DFT results

In experiments on unstrained CoPt (P4/mmm), the volume is 13.34 Å³/atom (diffraction). According to HSE03, L10 CoPt (-1.5% (001) biaxial strain) has a volume of 14.1 Å³/atom.
According to DFT-HSE06, UPdAs2 (P4/nmm) (remark: doubtful) has a volume of 19.3 Å³/atom.